{"formula": "wurtzite GaP", "xc": "rSCAN", "computed lowest direct bandgap [eV]": 1.795, "measured": "GaP (wurtzite, P63mc): band gap = 2.13 eV (nanostructure, 4 K)"}
{"formula": "GaAs", "xc": "WC", "computed largest eigenvalue gap in the neighborhood of the Fermi level [eV]": 0.410, "computed HOMO-LUMO energy gap ΔE_HL [eV]": 0.410, "measured": "band gap = 1.43 eV (sphalerite, at Γ)"}